r2SCAN run on cubic BN (F-43m), (111) biaxial strain, ε = +0.5% finished: volume per atom = 6.0 A^3/atom; vs measured: unstrained BN (F-43m): volume = 5.91 Å³/atom (diffraction)
PBEsol run on L12 Zr3Al, under 6 GPa finished: volume per atom = 19.3 A^3/atom; vs measured: Zr3Al (Pm-3m) at ambient pressure: volume = 21.18 Å³/atom (diffraction)
r2SCAN run on hexagonal V2CN (P-6m2) finished: electron-phonon resistivity at 300 K = 15.2 μΩ cm
PBEsol run on hexagonal NbC2 (P6/mmm), in the NbB2 lattice finished: ρ_0λ within the basal plane = 4.288 10⁻¹⁶ Ω m², out-of-plane (c-axis) ρλ product = 4.459 10⁻¹⁶ Ω m²
PBEsol run on W2Ge3 (I4/mmm) finished: out-of-plane (c-axis) ρλ product = 17.35 10⁻¹⁶ Ω m²
PBE run on orthorhombic ordered Si0.5Ge0.25Sn0.25 (Fmm2), uniaxial [010] strain of -0.5% finished: computed energy gap = 0.00 eV
PW91 run on tetragonal TiHfCN (P4/mmm) finished: DOS within ~0.2 eV of E_F = 0.281 states/eV per atom, mean magnitude of the group velocity on the Fermi surface = 6.867 10⁵ m/s
rSCAN run on L12 Pd3Pt (Pm-3m) (remark: doubtful: the average over energy may be far from the value at the Fermi level itself, and can even change the other way) finished: DOS within ~0.4 eV of E_F = 1.536 states/eV per atom
GW (G0W0 from PBE) run on cubic NaLi2Sb (Fm-3m), under 5 GPa finished: computed direct band gap = 3.376 eV
PBEsol run on rhombohedral BaSi2 (R-3m) finished: DOS within ~0.2 eV of E_F = 0.503 states/eV per atom, mean magnitude of the group velocity on the Fermi surface = 3.816 10⁵ m/s, direction-averaged Drude plasma frequency = 2.777 eV, Drude plasma energy ħω_p along the c axis = 2.779 eV, product of resistivity and electron mean free path, averaged over directions = 25.13 10⁻¹⁶ Ω m², ρ_0λ within the basal plane = 24.99 10⁻¹⁶ Ω m²
PBEsol run on MgCd3Te4 (Cm) finished: average distance from Cd to its 4 nearest neighbors = 2.812 Å, average distance from Mg to its 4 nearest neighbors = 2.789 Å
PBE+D3(BJ) run on CdZnS2 (P-4m2), -2.4% biaxial strain in the (001) plane (remark: without LO-TO splitting) finished: top zone-centre optical mode = 318 cm-1
rev-vdW-DF2 run on cubic ordered LiI0.75Cl0.25 (Pm-3m) (remark: doubtful: it includes the strain energy of another functional's geometry) finished: formation enthalpy = -1.55 eV/atom
SevenNet-0 (machine-learned potential) run on tetragonal TiAgCuAl (P4mm) (remark: doubtful: it relaxed to a cell whose proportions differ from the given one's by over 8%) finished: bulk modulus B = 128 GPa
MACE-MPA-0 (machine-learned potential) run on Si finished: energy relative to the lonsdaleite phase = 2.88 meV per atom
PBEsol run on InB3N4 (P-43m) finished: CBM effective mass = 0.90 m_e